Compound & Space group & System & Functional & Remark & Result & observed \\
\hline
y-Y2Si2O7 & - & - & SevenNet-0 (machine-learned potential) & - & energy of formation -3.26 eV/atom & - \\
Cr4GaTe4Se4 & F-43m & - & MS1 & doubtful: a missing or small moment may come from starting with too little spin, or none & density of states within about 0.4 eV of the Fermi level 0.744 states/eV per atom & - \\
orthorhombic TaFeN4 & P21212, orthorhombic & - & OFR2 & - & density of states within about 0.4 eV of the Fermi level 0.475 states/eV per atom & - \\
tetragonal TmBi2O4Cl & P4/mmm, tetragonal & - & HISS & - & calculated band gap 0.00 eV & - \\
AuSe2Br6 & P-1 & at 4 GPa & r2SCAN+D3(BJ) & - & density of states within about 0.2 eV of the Fermi level 0.302 states/eV per atom & - \\
orthorhombic BaAg2Pd & Cmcm, orthorhombic & -1.6% isotropic strain within the (100) plane & r2SCAN & - & calculated band gap 0.00 eV & - \\
tetragonal MnFe8Pt3Pd4 & P4mm, tetragonal & - & TM & - & net moment 1.79 μB/atom & - \\
trigonal Ag3AlGa2S6 & P31c, trigonal & uniaxial strain ε = +0.8% along [11-20] & PBEsol & - & energy relative to the unstrained cell 0.271 meV/atom; uniaxial stress, positive in tension 0.643 GPa & - \\
rhombohedral Ge3Si4C3 & R3m, rhombohedral & - & PBEsol & - & energy of formation 0.44 eV/atom & - \\
Cd4SnSe2Te3 & R-3m & - & r2SCAN & - & density 6.840 g/cm³; mean distance to the nearest neighbour 2.976 Å; lattice constant a 4.252 Å; lattice constant c 51.60 Å; mean distance from the Cd site to its 6 nearest neighbours 2.998 Å & - \\
orthorhombic PtAu3Cu2Al10 & Amm2, orthorhombic & - & TM & doubtful: it includes the strain energy of another functional's geometry & energy of formation -0.17 eV/atom & - \\
orthorhombic MoW2C & Cmcm, orthorhombic & - & PBEsol+DMFT & - & largest lasting moment of a d shell in the paramagnet 0.072 μB; largest instantaneous moment of a d shell 1.742 μB; mass enhancement of the quasiparticles 1.039 & - \\
hexagonal Al4SiC4 & - & pressurized to 1.5 GPa & HSE06 & - & calculated band gap 1.96 eV & Al4SiC4 (hexagonal, P63mc) at ambient pressure: band gap = 2.4 eV (single crystal, UV-Vis-NIR transmittance) \\
hexagonal CoCuBi3 & P63mc, hexagonal & - & MACE-MPA-0 (machine-learned potential) & - & lowest optical phonon at the zone centre (negative if imaginary) 34.18 cm⁻¹ & - \\
trigonal WMoAs2Br2 & P3m1, trigonal & +1% isotropic strain within the (0001) plane & TASK & - & hole mass (harmonic mean over directions) 8.202 m_e & - \\
monoclinic Pb3ZrTiSnO9 & Cm, monoclinic & - & r2SCAN & - & hole mass (harmonic mean over directions) 0.732 m_e & - \\
monoclinic MgBeMn2Te4 & Cm, monoclinic & uniaxial strain ε = +3% along [010] & PBEsol & - & hole mass (harmonic mean over directions) 0.996 m_e; largest spin moment on one atom 4.129 μB; energy relative to the unstrained cell 2.992 meV/atom; uniaxial stress, positive in tension 1.123 GPa & - \\
cubic C4H6AuF6N2P & Pa-3, cubic & uniaxial strain ε = +2% along [110] & rVV10 & - & volume 11.6 Å³/atom & unstrained C4H6AuF6N2P (Pa-3): volume = 11.80 Å³/atom (90 K, diffraction) \\
monoclinic Ag2CoAu9 & C2/m, monoclinic & - & HISS & - & net moment 0.17 μB/atom & - \\
orthorhombic HfZrO2Se2 & Pmm2, orthorhombic & pressurized to 2 GPa & PBEsol & - & volume 19.2 Å³/atom & - \\
rhombohedral Cd2Pb3S3Se2 & R-3m, rhombohedral & - & HSE06 & - & calculated smallest direct gap 1.301 eV & - \\
tetragonal ZnSnO3 & I4/mcm, tetragonal & - & AM05 & - & calculated band gap 0.66 eV & ZnSnO3 (R-3): optical gap = 3.7 eV (at an unstated temperature, by optical absorption) \\
SnSeS & P4/mbm & - & LAK & doubtful: it includes the strain energy of another functional's geometry & energy of formation -0.13 eV/atom & - \\
orthorhombic Mn5CoSn6 & Immm, orthorhombic & - & PBEsol+DMFT & - & largest lasting moment of a d shell in the paramagnet 2.382 μB; largest instantaneous moment of a d shell 2.855 μB & - \\
HgCd4Se2Te3 & R3m & - & MACE-MPA-0+D3(BJ) (machine-learned potential) & without LO-TO splitting & top optical phonon 177 cm-1 & - \\
tetragonal Sc3TiPd4 & I4/mmm, tetragonal & - & PET-MAD-S 1.6 (machine-learned potential) & - & lowest optical phonon at the zone centre (negative if imaginary) 47.45 cm⁻¹ & - \\
rhombohedral Ti5Pt4NiGe5 & R3m, rhombohedral & - & r2SCAN & - & volume 17.0 Å³/atom & - \\
tetragonal AgCo4 & I4/m, tetragonal & - & BLYP & - & net moment 1.30 μB/atom & - \\
PtCo7 & P-6m2 & - & PBEsol & - & density of states within about 0.2 eV of the Fermi level 0.831 states/eV per atom; spin polarisation near the Fermi level -59.20 %; largest spin moment on one atom 1.718 μB & - \\
tetragonal NbVF6 & I4/mmm, tetragonal & -1% isotropic strain within the (110) plane & PBEsol & - & net moment 0.00 μB/atom & - \\
orthorhombic Ca2PtCuAl4 & Amm2, orthorhombic & - & HSE06 & - & calculated band gap 0.00 eV & - \\
monoclinic AgBa2Fe2N3 & Cc, monoclinic & - & SCAN+rVV10 & - & net moment 0.00 μB/atom & - \\